Calculated properties

CuZrI6 in C2 by r2SCAN+U+rVV10 → volume 38.2 Å³ per atom
CH₂N₄ in P1 by r2SCAN+rVV10 → volume 10.0 Å³ per atom
Ga3 Mg3 Sc2 in Pm by r2SCAN → volume 19.0 Å³ per atom
Br2 F4 Ir1 Tl2 in C2/m by r2SCAN+rVV10 → volume 20.7 Å³ per atom
RbKLi2Te2 in P4mm by r2SCAN+rVV10 → volume 30.7 Å³ per atom
Ge3 V1 Y1 in P6₃/mmc by r2SCAN → volume 18.5 Å³ per atom
Sc4PtAg in F-43m by r2SCAN → volume 21.0 Å³ per atom
Rb2PuCl6 in Cmc21 by r2SCAN+U → volume 31.2 Å³ per atom [measured: Rb2PuCl6 (P63mc): volume 31.11 Å³/atom (diffraction)]
C₃₂H₃₀N₁₀O₄S₂ in P-1 by r2SCAN+rVV10 → volume 9.6 Å³ per atom
Fe1 Ir1 Ni1 O6 in P-31c by r2SCAN+U → volume 10.4 Å³ per atom
Fe4Rh in I4/mmm by r2SCAN → volume 12.4 Å³ per atom
C₇H₈N₂OS in P2₁/c by r2SCAN+rVV10 → volume 9.8 Å³ per atom
Ga4 In2 Zn3 in Fmmm by r2SCAN → volume 19.1 Å³ per atom
C28H24O4 in P-1 by r2SCAN+rVV10 → volume 9.4 Å³ per atom
Ti₂O(PO₄)₂·H₂O in P2₁ by r2SCAN → volume 10.7 Å³ per atom
As1 Ba6 Bi2 Se1 in P2₁/c by r2SCAN+rVV10 → volume 43.9 Å³ per atom
C10H13CuN3O7 in P-1 by r2SCAN+rVV10 → volume 9.1 Å³ per atom
Ni3 Sc1 Zn2 in P6/mmm by r2SCAN → volume 13.6 Å³ per atom
BaBi2S4 in P-6 by r2SCAN+rVV10 → volume 26.9 Å³ per atom
Nb2Mo2C3 in C2/m by r2SCAN → volume 12.1 Å³ per atom
Gd3 K3 P4 S16 in C2/c by r2SCAN+rVV10 → volume 25.7 Å³ per atom
Ag2 Fe1 Zr6 in P-62m by r2SCAN → volume 20.4 Å³ per atom
Al2 Cu1 Pd5 in Pbam by r2SCAN → volume 14.1 Å³ per atom
Ba1 Ni1 Zn3 in Pm-3m by r2SCAN → volume 21.1 Å³ per atom
Fe1 S2 Sc6 in P-62m by r2SCAN → volume 18.7 Å³ per atom
K2 O4 Pb1 Sn1 in Pmn2₁ by r2SCAN → volume 20.1 Å³ per atom
Cl7 Cu2 Pb2 in C2/m by r2SCAN+U+rVV10 → volume 27.3 Å³ per atom
Pd1 S3 Y8 in P6₃mc by r2SCAN+rVV10 → volume 26.8 Å³ per atom
In3 Pd1 Pt2 Y3 in P-62m by r2SCAN → volume 21.6 Å³ per atom
Co1 Fe1 Pd3 in P2₁/m by r2SCAN → volume 13.8 Å³ per atom
Co1 Cr1 In1 S3 in P2₁/m by r2SCAN → volume 19.8 Å³ per atom
Al1 S3 Tm1 in Ama2 by r2SCAN+rVV10 → volume 24.6 Å³ per atom